First-principles data

compound & symmetry & case & theory & remark & result & lab value \\
\hline
NaCl-type lithium hydride & - & -1% axial strain in the [111] direction & GW (G0W0@PBEsol) & - & calculated minimum direct band gap 4.714 eV & - \\
LaAl2P & P6_222 & - & MACE-MPA-0 (machine-learned potential) & - & mean atomic volume 22 Å³ per atom & - \\
sodium yttrium fluoride & R-3m & - & SevenNet-0 (machine-learned potential) & - & mean atomic volume 14 Å³ per atom & - \\
ScGaO3 & R32 & constrained to the InGaO3 lattice & r2SCAN meta-GGA & - & calculated energy gap 4.1 eV & - \\
SnGeTe2 & R-3m & -0.8% biaxial strain in the (0001) plane & DFT-LDA & - & mean atomic volume 28 Å³ per atom & - \\
SiC & Imm2 & - & SevenNet-0 (machine-learned potential) & - & mean atomic volume 11 Å³ per atom & SiC (R3m): volume 10.36 Å³/atom (diffraction) \\
WMoSe2Te2 & P-6m2 & +2.25% axial strain in the [1-100] direction & revPBE & doubtful & direction-averaged hole mass mh (harmonic mean) 0.832 mₑ & - \\
Pd3Ni3GeSi2 & P-6 & +1.6% isotropic strain within the (0001) plane & PET-OMat-S (machine-learned potential) & - & strain energy 3.091 meV/atom; half-trace of the in-plane stress tensor (compression negative) 2.280 GPa & - \\
TaZrTi2N4 & C2/m & - & SevenNet-l3i5 (machine-learned potential) & - & bulk modulus 271 GPa & - \\
CaH2O2 & - & sheet & r2SCAN meta-GGA & - & electron affinity χ 0.8 eV & - \\
In2Al2NSb3 & R3m & - & r2SCAN meta-GGA & - & DOS near EF (about ±0.2 eV) 0.140 states/eV per atom & - \\
SbAsF6 & Pm & - & PBE+D3(BJ) & - & me* 1.60 mₑ & - \\
magnesium arsenide & P-3m1 & constrained to the Mg3Sb2 lattice & PET-OMAD-S (machine-learned potential) & - & lowest optical-branch frequency at the BZ center (negative for an imaginary mode) -60.12 cm-1 & - \\
Cd2AsBr & - & sheet, ΔL/L0 = +2.4% along the in-plane direction orthogonal to a shortest lattice vector, other dimensions clamped & DFT (PBE) & - & vacuum work function 4.6 eV & - \\
InSbTe3 & - & sheet, in-plane strain: -1%, biaxial & DFT (PBE) & doubtful & electron affinity χ 4.5 eV & - \\
gamma-Si3N4 & Fd-3m & -1% biaxial strain in the (001) plane & DFT (PBE) & without LO-TO splitting & highest phonon wavenumber at q = 0 (without LO–TO splitting) 953 cm-1 & unstrained Si3N4 (beta, P63/m): highest zone-centre phonon 1045 cm⁻¹ (ceramic, 300 K, micro-Raman) \\